Simulation summary

1. rhombohedral ordered SrTe0.25Se0.75 (R-3m): HSE06 computed energy gap 2.56 eV
2. MoSSe (Cm), +2.25% biaxial strain in the (100) plane: HSE06+D3(BJ) computed energy gap 1.00 eV; vs lab value: MoSSe (P3m1): band gap 1.96 eV (film, 1 layer, 13 K, scanning tunnelling spectroscopy)